Calculated properties

| formula | symmetry | case | method | remark | E$_{vac}$ − E$_{VBM}$ [eV] | measured |
|---|---|---|---|---|---|---|
| InScZnO$_4$ (11$\bar{2}$0) surface | R3m | film 5.1 angstroms in thickness | PBEsol | - | 5.4 | - |
| Al$_2$CTe | - | film with its surfaces parallel to the (11$\bar{2}$0) planes, roughly 7 angstroms thick, using the ordered phase's crystallographic axes, outermost tellurium atoms replaced by sulfur | PBE | - | 5.1 | - |
| zinc-blende CdTe | F-43m | (110) surface, 20.6 Å film | PBE0@PBE | - | 6.0 | ionisation energy = 5.8 eV ((110) face) |
| magnesium silicon nitride | - | film with its surfaces parallel to the (110) planes, roughly 10 angstroms thick, using the ordered phase's crystallographic axes, outermost magnesium atoms replaced by mercury | PBE | - | 5.6 | - |
| alpha-quartz GeO2 | P3121 | (0001) surface, 9.6 Å film | r2SCAN | - | 8.7 | - |
| GaAl2PAs2 | P3m1 | (11-20) surface, 5.9 Å film | r2SCAN | - | 5.6 | - |
| wurtzite zinc monosulfide (10$\bar{1}$0) surface | - | film 13.3 angstroms in thickness | PBE+D3 | - | 6.1 | ZnS (phase not stated): ionisation energy = 7.5 eV (photothreshold) |
| ordered In$_{0.5}$Ga$_{0.5}$Se | C2/m | freestanding sheet, 2 monolayers | PBE+D3(BJ) | - | 5.3 | - |
| chromic chloride | - | freestanding sheet | HSEsol | - | 8.3 | - |
| barium monosulfide | - | film with its surfaces parallel to the (110) planes, thickness t ≈ 11 Å | HSE06@PBE | - | 4.4 | - |
| 2H-copper(I) gallium oxide (10$\bar{1}$0) surface | - | film 12.7 angstroms in thickness | B3LYP+D4 | - | 5.9 | - |
| ordered Sb$_2$Se$_{0.5}$S$_{0.5}$Te$_2$ | Pm | freestanding sheet, 2 monolayers | HSE06 | doubtful | 5.0 | - |
| HgLiTe (100) surface | Pnma | film 7.8 angstroms in thickness | PBEsol | - | 4.8 | - |
| wurtzite AlN | P63mc | (11-20) surface, 9.4 Å film | PBEsol | - | 5.9 | AlN (P63mc): ionisation energy = 9.5 eV (air-exposed epitaxial film, unchanged after sputter and anneal, synchrotron ARUPS) |
| Sn$_2$GeSe$_6$ | P$\bar{3}$1m | freestanding sheet, 3 monolayers | LDA | - | 6.0 | - |
| HfSeS | P3m1 | sheet, 1 layer | PBE | - | 5.7 | - |
| Mg3HgSTe3 | P3m1 | (11-20) surface, 11.1 Å film | PBEsol | - | 5.3 | - |
| SnSi$_2$CGe$_2$ (100) surface | Imm2 | film 3.8 angstroms in thickness | LDA | - | 5.1 | - |
| Pb$_2$SnSe$_3$ (100) surface | I4/mmm | film 8.6 angstroms in thickness | r2SCAN | - | 4.7 | - |
| ordered Ga$_{0.8}$Al$_{0.2}$As$_{0.8}$Sb$_{0.2}$ (010) surface | Cm | film 4.1 angstroms in thickness | PBE | - | 5.1 | - |
| ordered Sn$_{0.5}$Si$_{0.5}$O$_2$ (100) surface | P$\bar{4}$2$_1$m | film 6.7 angstroms in thickness | PBEsol | - | 7.7 | - |
| SnHf$_2$Se$_6$ | - | freestanding sheet | PBE | - | 5.9 | - |
| GaAlO$_3$ (0001) surface | R$\bar{3}$ | film 17.9 angstroms in thickness | WC | - | 6.7 | - |
| ordered GaAs$_{0.8}$Sb$_{0.2}$ (010) surface | Cm | film 8.2 angstroms in thickness | PBEsol | - | 4.9 | - |